Simulation summary

[DFT (PBE)] YCoSn (space group Pnma): lattice parameter a = 7.270 angstrom, lattice parameter b = 4.584 angstrom, c = 7.350 angstrom
[DFT (PBE)] CdZnSe2 (space group Pmc2_1): theoretical E_gap = 0.74 eV [experiment: CdZnSe2 (alloy, F-43m): band gap = 2.1 eV (experimental value quoted from Adachi's 2009 compilation)]
[DFT (PBEsol)] Zn3HgSe4 (space group Pm), (010)-plane biaxial strain: -0.5%: mean atomic volume = 23.8 Å³ per atom
[r2SCAN meta-GGA] Ti2CoAl3 (space group Pmm2) (remark: doubtful: it includes the strain energy of another functional's geometry): E_f = -0.38 eV/atom